{"formula": "B1 calcium oxide", "xc": "PBEsol+D3(BJ)", "remark": "without LO-TO splitting", "highest Γ-point phonon frequency [cm-1]": 293, "measured": "highest zone-centre phonon 295 cm⁻¹ (infrared dielectric response)"}
{"formula": "Ca5B3O9F", "sg": "Cm", "case": "-0.75% uniaxial strain along [010]", "xc": "DFT-r2SCAN", "ΔE vs. the undeformed cell [meV/atom]": 0.288, "axial stress under uniaxial loading (tensile positive) [GPa]": -0.980}
{"formula": "orthorhombic ordered Sn0.25Si0.75", "sg": "Pmma, no. 51", "case": "-1% uniaxial strain parallel to [001]", "xc": "DFT-r2SCAN", "volume [Å^3/atom]": 23.2}
{"formula": "stannite silver zinc tin sulfide", "case": "ε_biax = -0.5% in the (110) plane", "xc": "DFT-HSE06", "calculated smallest valence-to-conduction band gap at the same k-point [eV]": 1.389, "ΔE vs. the undeformed cell [meV/atom]": 0.377, "average in-plane normal stress (+ tensile, − compressive) [GPa]": -0.516}